Calculated properties

1. calcium tin selenide (Ca3SnSe4) (R-3m, no. 166): HSE06 hybrid DFT calculated min. direct gap 2.06 eV
2. cobalt indium fluoride (CoInF6) (R-3, no. 148): HSE06 hybrid DFT calculated min. direct gap 4.01 eV, calculated SOC-corrected band gap 4.00 eV
3. TlAs3O8 (C2/c, no. 15): HSE06 hybrid DFT calculated min. direct gap 5.09 eV, calculated SOC-corrected band gap 5.08 eV, calculated density 5.28 g/cm³, energy relative to competing phases -17 meV per atom
4. Bi2Te3O8(TeO3) (P21/c): HSE06 hybrid DFT calculated min. direct gap 4.11 eV, calculated SOC-corrected band gap 3.83 eV
5. strontium calcium cadmium oxide (SrCa2CdO4) (Cmmm, no. 65): r2SCAN meta-GGA calculated min. direct gap 3.63 eV
6. MnGaO3F (Imma, no. 74): r2SCAN+U+rVV10 calculated min. direct gap 1.56 eV
7. chalcopyrite CuAlS2 (I-42d, no. 122): HSE06 hybrid DFT calculated min. direct gap 3.14 eV [measured: band gap 3.49 eV (chalcopyrite)]
8. neodymium palladium iodide (NdPdI) (P-3m1, no. 164): HSE06 hybrid DFT (remark: 4f levels left out) calculated min. direct gap 0.92 eV
9. magnesium vanadium oxide (MgVO3) (Cmcm, no. 63): HSE06 hybrid DFT calculated min. direct gap 4.14 eV
10. zinc zirconium niobium oxide (ZnZrNb2O8) (C2/c, no. 15): HSE06 hybrid DFT calculated min. direct gap 5.27 eV, calculated SOC-corrected band gap 5.23 eV, calculated density 5.64 g/cm³, energy relative to competing phases 5 meV per atom
11. BeAu2SiTe4 (I-4): HSE06 hybrid DFT calculated min. direct gap 1.04 eV
12. tetragonal YOF (P4/nmm): HSE06 hybrid DFT calculated min. direct gap 6.89 eV [measured: YOF (R-3m): band gap 7.2 eV (powder)]
13. Ti2V(PO4)3 (R-3c): r2SCAN+U calculated min. direct gap 0.22 eV
14. barium titanium oxide (Ba3TiO5) (I4/mcm, no. 140): r2SCAN meta-GGA calculated min. direct gap 3.18 eV
15. Cu2CdSnSeS3 (Cm, no. 8): HSE06+D3 calculated min. direct gap 1.16 eV, calculated density 5.19 g/cm³, energy relative to competing phases 2 meV per atom
16. Ca2HfO4 (Pbca): PBE0 calculated min. direct gap 6.93 eV, calculated density 5.56 g/cm³, energy relative to competing phases 29 meV per atom
17. C2F6 (C2/m, no. 12): HSE06 hybrid DFT calculated min. direct gap 11.46 eV
18. Zn2PN3 (Cmc21): HSE06 hybrid DFT calculated min. direct gap 5.02 eV
19. Sb2OSe2 (C2/m, no. 12): HSE06 hybrid DFT calculated min. direct gap 1.53 eV
20. 2H-CuAlO2 (P63/mmc): r2SCAN0 calculated min. direct gap 4.92 eV, calculated density 5.21 g/cm³, energy relative to competing phases -27 meV per atom [measured: CuAlO2 (rhombohedral, R-3m): density 5.104 g/cm³ (X-ray)]
21. strontium lanthanum oxide (SrLa2O4) (Fd-3m, no. 227): HSE06 hybrid DFT calculated min. direct gap 5.14 eV
22. Mg2ZnTe3 (Cmc21): r2SCAN meta-GGA calculated min. direct gap 2.72 eV
23. Ga2GeSe (I-42d, no. 122): HSE06 hybrid DFT calculated min. direct gap 1.10 eV, calculated SOC-corrected band gap 1.01 eV, calculated density 5.03 g/cm³, energy relative to competing phases -1 meV per atom
24. strontium hafnium oxide (Sr6HfO8) (Fm-3m, no. 225): HSE06 hybrid DFT calculated min. direct gap 5.14 eV, calculated density 5.33 g/cm³, energy relative to competing phases 11 meV per atom